Calculated properties

With DFT-r2SCAN, we obtain for AuCu4Pd (P2_1/m, #11) a volume of 13 Å³/atom.
With r2SCAN+rVV10, we obtain for LiNpBr4 (Imma) a volume of 31 Å³/atom.
Calculations on Ni3Sn (P63/mmc) with DFT-r2SCAN yield a volume of 13 Å³/atom. Experiment gives Ni3Sn (P63/mmc) a volume of 12.89 Å³/atom (diffraction).
Calculations on V2NaO4 (Pmmn, #59) with r2SCAN+U yield a volume of 12 Å³/atom. Experimentally, V2NaO4 (C2/c) has a volume of 11.58 Å³/atom (293 K, diffraction).